PBEsol gives tetragonal CuFeMg14O16 [P4/mmm, no. 123] a density ρ of 3.964 g cm⁻³, a nearest-neighbor distance averaged over all atoms of 2.084 angstrom, a lattice constant a of 8.455 angstrom, a unit-cell parameter c of 4.193 angstrom and a mean bond length between the Fe site and its 6 nearest neighbours of 2.095 angstrom.
PBEsol gives trigonal Mg3SSe2 [P3m1, no. 156] a density ρ of 2.924 g cm⁻³, a nearest-neighbor distance averaged over all atoms of 2.505 angstrom, a lattice constant a of 4.126 angstrom, a unit-cell parameter c of 10.13 angstrom and a mean bond length between the Mg site and its 4 nearest neighbours of 2.529 angstrom.
PBE predicts that K [Fm-3m] has a density ρ of 0.879 g cm⁻³, a nearest-neighbor distance averaged over all atoms of 4.710 angstrom, a lattice constant a of 6.661 angstrom and a shortest distance between potassium and a neighbouring atom of 4.710 angstrom. When K (bcc, Im-3m) is measured, the density is 0.86 g/cm³.
PBEsol gives 4H-SZn (starting from P63mc structure 2) a density ρ of 4.220 g cm⁻³, a nearest-neighbor distance averaged over all atoms of 2.317 angstrom, a lattice constant a of 3.781 angstrom, a unit-cell parameter c of 12.38 angstrom and a shortest distance between zinc and a neighbouring atom of 2.316 angstrom. Experiment gives it a = 3.82, c = 12.48 Å (4H). Experiment gives SZn (phase not stated) a density of 4.1 g/cm³ (Ag-activated, small amount).
PBE predicts that trigonal CdMnTe2 [P3m1, no. 156] (remark: not the ground state) has a density ρ of 5.191 g cm⁻³, a nearest-neighbor distance averaged over all atoms of 2.767 angstrom, a lattice constant a of 4.581 angstrom, a unit-cell parameter c of 7.439 angstrom and a mean bond length between the Mn site and its 4 nearest neighbours of 2.757 angstrom.
PBEsol gives BaPd2P2 [P4/mmm] a density ρ of 6.876 g cm⁻³, a nearest-neighbor distance averaged over all atoms of 2.616 angstrom, a lattice constant a of 4.223 angstrom, a unit-cell parameter c of 5.581 angstrom and a mean bond length between the P site and its 6 nearest neighbours of 2.552 angstrom. When it is measured, a = 4.256, c = 5.647 Å (CeMg2Si2 type, powder).
r²SCAN+D3(BJ) predicts that monoclinic ordered WS1.25Se0.75 [Cm, no. 8] (40% unlike-species pairs, Cm ordering) has a density ρ of 8.293 g cm⁻³, a nearest-neighbor distance averaged over all atoms of 2.436 angstrom, a lattice constant a of 25.92 angstrom, a b lattice parameter of 3.216 angstrom, a unit-cell parameter c of 5.569 angstrom and a ∠(a, c) of the conventional cell of 102.4 °.
PBEsol predicts that rhombohedral Al2C3Hf5 [R-3m, no. 166] has a density ρ of 10.53 g cm⁻³, a nearest-neighbor distance averaged over all atoms of 2.390 angstrom, a lattice constant a of 3.253 angstrom, a unit-cell parameter c of 50.72 angstrom and a d_avg (Hf site to first-shell neighbours) of 2.263 angstrom.
PBEsol predicts that hexagonal TeZn [P6_3/mmc, no. 194] has a density ρ of 7.001 g cm⁻³, a nearest-neighbor distance averaged over all atoms of 2.839 angstrom, a lattice constant a of 4.000 angstrom, a unit-cell parameter c of 6.606 angstrom and a mean bond length between the Zn site and its 8 nearest neighbours of 2.955 angstrom. Experimentally, TeZn (zincblende, F-43m) has a density of 5.7 g/cm³.
PBE gives YZr [P-6m2] a density ρ of 5.489 g cm⁻³, a nearest-neighbor distance averaged over all atoms of 3.338 angstrom, a lattice constant a of 3.419 angstrom, a unit-cell parameter c of 5.383 angstrom and a mean bond length between the Y site and its 12 nearest neighbours of 3.378 angstrom.
PBEsol predicts that B2 MgY has a density ρ of 3.552 g cm⁻³, a nearest-neighbor distance averaged over all atoms of 3.251 angstrom, a lattice constant a of 3.755 angstrom and a mean bond length between the Mg site and its 8 nearest neighbours of 3.251 angstrom. Measurements on MgY (Pm-3m) find a = 3.81 Å (diffraction).
PBEsol gives tetragonal MoO6Te [P4mm, no. 99] a density ρ of 4.855 g cm⁻³, a nearest-neighbor distance averaged over all atoms of 1.850 angstrom, a lattice constant a of 5.331 angstrom and a unit-cell parameter c of 3.847 angstrom.
PBE predicts that cubic RuSi2 [Fm-3m, no. 225] has a density ρ of 5.670 g cm⁻³, a nearest-neighbor distance averaged over all atoms of 2.464 angstrom, a lattice constant a of 5.690 angstrom and a mean bond length between the Ru site and its 8 nearest neighbours of 2.464 angstrom.
PBEsol predicts that cubic TeZr [Fm-3m, no. 225] has a density ρ of 7.506 g cm⁻³, a nearest-neighbor distance averaged over all atoms of 2.893 angstrom, a lattice constant a of 5.785 angstrom and a shortest distance between zirconium and a neighbouring atom of 2.893 angstrom.
PBE predicts that trigonal MgO6SnZn4 [P3m1, no. 156] has a density ρ of 5.218 g cm⁻³, a nearest-neighbor distance averaged over all atoms of 2.021 angstrom, a lattice constant a of 3.321 angstrom, a unit-cell parameter c of 16.67 angstrom and a mean bond length between the Sn site and its 4 nearest neighbours of 2.343 angstrom.
PBE+D3(BJ) predicts that orthorhombic B5N8Sc3 [Imm2, no. 44] has a density ρ of 3.285 g cm⁻³, a nearest-neighbor distance averaged over all atoms of 1.607 angstrom, a lattice constant a of 2.803 angstrom, a b lattice parameter of 22.67 angstrom, a unit-cell parameter c of 4.788 angstrom and a mean bond length between the Sc site and its 3 nearest neighbours of 1.972 angstrom.
PBE gives PrYAl4 [F-43m] (-2% biaxial strain in the (001) plane) a density ρ of 4.608 g cm⁻³, a nearest-neighbor distance averaged over all atoms of 2.914 angstrom, a shortest bond length from Al to its first coordination sphere of 2.752 angstrom, a maximum first-shell Al–neighbour separation r_max of 2.804 angstrom and a strain component in the direction normal to (001) of 1.012 %.
PBEsol gives Li2SrTa2Te7 [I4/mmm] a density ρ of 6.908 g cm⁻³, a nearest-neighbor distance averaged over all atoms of 2.813 angstrom, a lattice constant a of 5.593 angstrom, a unit-cell parameter c of 20.85 angstrom and a d_avg (Te site to first-shell neighbours) of 2.816 angstrom.
PBE gives tetragonal Fe3Pd2 [I4/mmm, no. 139] a density ρ of 9.431 g cm⁻³, a nearest-neighbor distance averaged over all atoms of 2.527 angstrom, a lattice constant a of 2.878 angstrom, a unit-cell parameter c of 16.17 angstrom and a mean bond length between the Fe site and its 12 nearest neighbours of 2.636 angstrom.
PBEsol gives Ga3PSb2 [I-4m2] a density ρ of 5.255 g cm⁻³, a nearest-neighbor distance averaged over all atoms of 2.521 angstrom, a lattice constant a of 4.159 angstrom, a unit-cell parameter c of 17.67 angstrom and a mean bond length between the P site and its 4 nearest neighbours of 2.437 angstrom.
PBEsol gives rock-salt HoP (remark: not the ground state) a density ρ of 7.630 g cm⁻³, a nearest-neighbor distance averaged over all atoms of 2.773 angstrom, a lattice constant a of 5.546 angstrom and a mean bond length between the P site and its 6 nearest neighbours of 2.773 angstrom. In the lab, it shows a density of 7.304 g/cm³ (X-ray) and a = 5.623 Å (NaCl type, single crystal).
PBE predicts that Ta2MoSi6 [Immm] has a density ρ of 8.015 g cm⁻³, a nearest-neighbor distance averaged over all atoms of 2.656 angstrom, a lattice constant a of 3.262 angstrom, a b lattice parameter of 8.100 angstrom, a unit-cell parameter c of 9.821 angstrom and a mean bond length between the Ta site and its 10 nearest neighbours of 2.694 angstrom.
PBEsol gives trigonal C2NZr3 [P-31m, no. 162] a density ρ of 6.947 g cm⁻³, a nearest-neighbor distance averaged over all atoms of 2.309 angstrom, a lattice constant a of 5.619 angstrom and a unit-cell parameter c of 5.449 angstrom.
PBE predicts that monoclinic AsGaInP [Pm, no. 6] has a density ρ of 4.825 g cm⁻³ and a nearest-neighbor distance averaged over all atoms of 2.472 angstrom.
PBE gives orthorhombic Ba2O9SrZr3 [Amm2, no. 38] a density ρ of 5.779 g cm⁻³, a nearest-neighbor distance averaged over all atoms of 2.247 angstrom, a lattice constant a of 4.209 angstrom, a b lattice parameter of 17.85 angstrom, a unit-cell parameter c of 5.966 angstrom and a mean bond length between the Zr site and its 6 nearest neighbours of 2.107 angstrom.
r2SCAN predicts that rock-salt PbSe [Fm-3m, no. 225] ((001) plane strained biaxially by -2%) has a density ρ of 8.391 g cm⁻³, a nearest-neighbor distance averaged over all atoms of 3.023 angstrom, a shortest bond length from Pb to its first coordination sphere of 3.023 angstrom, a maximum first-shell Pb–neighbour separation r_max of 3.098 angstrom and a strain component in the direction normal to (001) of 0.412 %. Experiment gives unstrained PbSe (clausthalite, Fm-3m) a density of 8.1 g/cm³ (288 K).
PBEsol gives InGaAlSb3 [Imm2] a density ρ of 5.216 g cm⁻³, a nearest-neighbor distance averaged over all atoms of 2.687 angstrom, a lattice constant a of 4.422 angstrom, a b lattice parameter of 4.429 angstrom, a unit-cell parameter c of 18.75 angstrom and a mean bond length between the Sb site and its 4 nearest neighbours of 2.710 angstrom.
PBEsol predicts that trigonal Ge2O8SiZr [P3m1, no. 156] has a density ρ of 2.458 g cm⁻³, a nearest-neighbor distance averaged over all atoms of 1.699 angstrom, a lattice constant a of 5.703 angstrom, a unit-cell parameter c of 9.417 angstrom and a mean bond length between the Zr site and its 4 nearest neighbours of 1.931 angstrom.
PBEsol gives hexagonal Si2Sn [P6/mmm, no. 191] a density ρ of 4.964 g cm⁻³, a nearest-neighbor distance averaged over all atoms of 2.639 angstrom, a lattice constant a of 4.178 angstrom, a unit-cell parameter c of 3.870 angstrom and a shortest distance between tin and a neighbouring atom of 3.092 angstrom.
PBE predicts that rhombohedral Bi2MnO6Sc [R3, no. 146] has a density ρ of 7.625 g cm⁻³, a nearest-neighbor distance averaged over all atoms of 2.096 angstrom, a lattice constant a of 5.691 angstrom, a unit-cell parameter c of 14.30 angstrom and a mean bond length between the Mn site and its 6 nearest neighbours of 2.048 angstrom.
rev-vdW-DF2 predicts that CdSnS2 [P4mm] has a density ρ of 5.014 g cm⁻³, a nearest-neighbor distance averaged over all atoms of 2.645 angstrom, a lattice constant a of 5.033 angstrom, a unit-cell parameter c of 3.860 angstrom and a mean bond length between the S site and its 4 nearest neighbours of 2.704 angstrom.
PBEsol gives trigonal CoGe [P-3m1, no. 164] a density ρ of 7.935 g cm⁻³, a nearest-neighbor distance averaged over all atoms of 2.498 angstrom, a lattice constant a of 2.720 angstrom, a unit-cell parameter c of 12.89 angstrom and a mean bond length between the Ge site and its 12 nearest neighbours of 2.804 angstrom. When CoGe (Ni3Sn4 type, C2/m) is measured, the density is 8.24 g/cm³ (pycnometric).